trigonal Ge5C3 in P3m1, #156, at 4 GPa | DFT (PBEsol) | computed band gap: 0.00 eV
monoclinic Ta3VSe10 in Pm, #6 | DFT-LDA | mean distance from the Se site to its first shell of neighbours: 2.481 Å
trigonal MgCd3Zn2O6 in P3m1, #156, P3m1 order with 0% unlike pairs | MACE-MPA-0 (machine-learned potential) | energy relative to the P3m1 order with 25% unlike pairs: -1.210 meV/atom
V3As2Se3 in P-62m, +1.5% shear strain between [0001] and [1-100] | DFT (PBEsol) (remark: not the ground state) | density of states within about 0.2 eV of the Fermi level: 0.781 states/eV per atom | spin polarisation near the Fermi level: 38.27 % | largest spin moment on one atom: 0.927 μB | energy relative to the unstrained cell: 0.218 meV/atom | shear stress: 0.286 GPa
hexagonal TiWAl in P-6m2, #187, at 7.5 GPa | DFT (r2SCAN) | computed band gap: 0.00 eV
tetragonal BaNi2As2 in I4/mmm, -2% uniaxial strain along [001] | DFT (PBE) | mean transverse strain: 0.665 %
trigonal ordered Mg0.5Zn0.5O in P3m1, #156, at 1.5 GPa | DFT (PBEsol) | lowest optical phonon at the zone centre (negative if imaginary): 130.4 cm⁻¹ | mean electronic relative permittivity: 3.787
SnSiGe2 in P-4m2 | DFT (r2SCAN) (remark: without LO-TO splitting) | highest zone-center phonon frequency: 380 cm⁻¹
cubic Mo2Co in Fm-3m, #225, at 3 GPa | AM05 | volume: 14.9 Å³ per atom
orthorhombic CuInAsCl in I212121, #24, +2% biaxial strain in the (100) plane | DFT (PBEsol) | lattice constant a: 5.692 Å | lattice constant b: 6.219 Å | lattice constant c: 11.04 Å | density: 4.907 g/cm³ | mean distance to the nearest neighbour: 2.417 Å | shortest distance from Cu to its first shell of neighbours: 2.333 Å
tetragonal Sc2InBN4 in P4/mmm, #123 | DFT (PBEsol) | bulk modulus: 118 GPa
trigonal ordered Ge0.25Si0.75O2 in P312, #149 | rigid-ion Morse (force field) | volume: 17.6 Å³ per atom
trigonal Al3P2As in P3m1, #156, +1.6% biaxial strain in the (0001) plane | PBE0@PBE | computed band gap: 2.78 eV
In3P2As in P3m1 | AM05 | volume: 26.4 Å³ per atom
thortveitite-type magnesium pyroarsenate, +0.8% uniaxial strain along [100] | HSE06@PBE | computed smallest direct gap: 5.138 eV
GaS, sheet | PBE+D3(BJ) | electron affinity: 3.69 eV
hexagonal ZrMoTe4 in P-6m2, #187 | DFT (PBE) | density of states within about 0.2 eV of the Fermi level: 0.338 states/eV per atom
tetragonal SrMoO2S in P4/mmm, #123 | DFT (PBE) (remark: doubtful: it includes the strain energy of another functional's geometry) | formation energy: -1.81 eV per atom
Sn2Pt2S7Se in Cm | r2SCAN+D3(BJ) | lattice constant a: 13.18 Å | lattice constant b: 3.617 Å | lattice constant c: 12.47 Å | density: 5.937 g/cm³ | mean distance to the nearest neighbour: 2.453 Å | β of the conventional cell: 118.8 °
Lu2GaAlO6 in C2/m | revTPSS | mean electron effective mass: 0.36 electron masses
SnCdS2 in P4/mmm | DFT (PBEsol) | density: 5.681 g/cm³ | mean distance to the nearest neighbour: 2.778 Å | lattice constant a: 3.941 Å | lattice constant c: 5.557 Å | mean distance from the Cd site to its 6 nearest neighbours: 2.784 Å
trigonal ordered CuS0.5Se0.5 in P3m1, #156, +0.75% biaxial strain in the (0001) plane | DFT-LDA | strain normal to the (0001) plane: -0.387 %
tetragonal Mg2SnTiO6 in P4/mmm, #123 | DFT (PBEsol) | formation energy: -2.06 eV per atom
trigonal WZr3S2Se6 in P3m1, #156, on the lattice of WMo3S2Se6 | rVV10 | mean distance to the nearest neighbour: 2.596 Å | mean distance from the Zr site to its 6 nearest neighbours: 2.641 Å
orthorhombic Y3Ag2HgMg3 in Amm2, #38 | DFT (r2SCAN) | density: 5.901 g/cm³ | mean distance to the nearest neighbour: 2.919 Å | lattice constant a: 4.740 Å | lattice constant b: 12.20 Å | lattice constant c: 7.359 Å | mean distance from the Hg site to its 8 nearest neighbours: 3.065 Å
defect chalcopyrite ZnGa2S4 in I-4 | DFT (PBEsol) | mean electron effective mass: 0.22 electron masses
tungsten (W) | DFT (PBE) | volume: 16.1 Å³ per atom [experiment: volume = 15.85 Å³/atom (diffraction)]
B2 RuSc in Pm-3m | DFT (PBEsol) | density of states within about 0.2 eV of the Fermi level: 0.932 states/eV per atom | mean Fermi velocity: 5.128 10⁵ m/s
monoclinic cobalt aluminide (CoAl) in Cm, #8, -2% biaxial strain in the (010) plane | DFT (PBEsol) | longest distance from Co to its first shell of neighbours: 2.828 Å | strain normal to the (010) plane: 1.900 %
cubic MgGdFe4 in F-43m, #216 | WC (remark: not the ground state) | net magnetic moment: 2.34 μB per atom
orthorhombic ordered PtGe0.5Si0.5 in Pmn21, #31 | DFT (PBEsol) | density of states at the Fermi level: 0.224 states/eV per atom
ScInN2 in C2/m, +3% biaxial strain in the (001) plane | DFT (PBEsol) | hole mass (harmonic mean over directions): 0.559 m_e | mean in-plane stress, positive in tension: 8.607 GPa